Computed values

Crystal & Symmetry & System & observed & Theory & Remark & Calculated E_gap [eV] \\
\hline
AgSbF₂Br₂ & P4mm & +0.5% (001) biaxial strain & - & LDA & doubtful: it relaxed to a cell whose proportions differ from the given one's by over 8% & 0.00 \\
In₂TeSe & R3m & - & - & GW (G0W0@PBE) & - & 0.15 \\
CdMgSn₂O₆ & R3 & +2.4% (11-20) biaxial strain & - & r²SCAN+D3(BJ) & - & 2.04 \\
SnSb₂Te₄ & - & atomically thin sheet & - & PBE0@PBE & - & 1.25 \\
Ta₃WMo₄N₄ & P4mm & +1.5% (001) biaxial strain & - & LDA & - & 0.00 \\
Mn₄O₃S₃ & R32 & +1.5% (0001) biaxial strain & - & HSEsol & doubtful: the step to a band edge, which was taken from another method's bands, may not hold here & 0.67 \\
KRbSeBr6 & P4/nmm & - & - & r²SCAN+D3(BJ) & - & 1.97 \\
SnO & F-43m & - & SnO (P4/nmm): band gap 0.7 eV & optB88-vdW & - & 0.00 \\
W2Se3S & - & sheet, +1% biaxial strain in its plane & - & PBE & - & 1.48 \\
GaSe (gallium monoselenide) & - & atomically thin sheet, both in-plane lattice constants changed by +2% & - & HSE06 & - & 2.59 \\
cubic trilithium bismuthide & Fm-3m & uniaxial ε_[111] = -2.25%, ε⊥ = 0 & unstrained Li3Bi (Fm-3m): band gap 0.7 eV (thermal gap) & PBEsol0 & - & 1.29 \\
YBaPI₂ & P-6m2 & pressurized to 6 GPa & - & PBE0 & - & 1.65 \\
HfZrO₄ (hafnium zirconate) & I4₁/a & - & - & HSE06@PBE & - & 6.29 \\
HfSiSe (hafnium silicon selenide) & P4/nmm & -2% (001) biaxial strain & - & r²SCAN & doubtful: it relaxed to a cell whose proportions differ from the given one's by over 8% & 0.29 \\
BaPbTiSnO₆ & Ama2 & - & - & HSEsol & - & 4.15 \\
Pb₂BiTaO₆ & Pmm2 & - & - & AM05 & - & 1.33 \\
alpha-quartz silicon(IV) oxide & - & uniaxially strained by +1.5% along [0001] & unstrained SiO2 (quartz, P3121): band gap 9.0 eV (approximate) & HSE06@PBE & - & 7.64 \\
Hf₃Si₃N₈ & P-6 & - & - & HSE06@PBE & - & 3.46 \\
CdZnPBr & Cm & at the lattice parameters of FeZnPBr & - & LDA & - & 0.00 \\
Sn₃GeSi₂N₈ & Pm & uniaxially strained by -1% along [001] & - & PBEsol+D3 & - & 1.10 \\
Be2C & Fm-3m & - & - & HSE06@PBE & - & 1.91 \\
tetragonal yttrium orthoniobate & I4₁/a & pressurized to 5 GPa & YNbO4 (C2/c) at ambient pressure: band gap 4.4 eV (transmittance) & LAK & - & 4.45 \\
Ge₃Si & P3m1 & - & - & r²SCAN & - & 0.40 \\
CuGaBr4 & P2/m & - & - & PBEsol+D3(BJ) & - & 0.22 \\
zinc blende boron monoarsenide & - & -1.6% (001) biaxial strain & unstrained BAs (zincblende, F-43m): band gap 1.83 eV (single crystal, UV-Vis transmission) & HSE06@PBE & - & 1.65 \\
alpha-GaPO4 & P3121 & -1.5% biaxial strain in the (0001) plane & unstrained GaPO4 (P3121): band gap 7.1 eV & HSE06@PBE & - & 6.36 \\
NaZnP & P4/nmm & uniaxially strained by +3% along [001] & - & HSE06@PBE & - & 1.78 \\
pyrochlore lanthanum dititanate & - & uniaxially strained by +1.5% along [110] & unstrained La2Ti2O7 (P21): optical gap 4.0 eV & r²SCAN & - & 3.23 \\
Co3Al4 & Cm & - & - & WC & - & 0.00 \\
CuAu-type InGaAs₂ & - & (001)-plane biaxial strain: +1.5%, cell clamped out of plane & Ga0.5In0.5As (alloy): band gap 0.8 eV (polycrystal, 100 K, direct, n = 5e16 to 2.5e18 cm-3, photoconductivity) & revPBE & - & 0.00 \\
AgCuS2 & P21/c & +1.5% biaxial strain in the (001) plane & - & PBE+D3(BJ) & - & 0.00 \\
SnSi2S & Cm & at 1.5 GPa & - & rSCAN & - & 0.00 \\